Calculated properties

| compound | space group | method | remark | energy of formation [eV per atom] | measured |
|---|---|---|---|---|---|
| ordered Sr$_{0.8}$Ca$_{0.2}$S | I4/mmm | HSE06 hybrid DFT | - | -2.32 | - |
| Au$_{4}$SrP$_{2}$ | R-3m | PET-OMat-S (machine-learned potential) | - | -0.28 | - |
| AlB2-type NbB$_{2}$ | P6/mmm | r2SCAN+rVV10 | - | -0.77 | formation enthalpy = -251 kJ/mol |
| ZrMoN | P4/nmm | SCAN | doubtful: it includes the strain energy of another functional's geometry | -1.32 | - |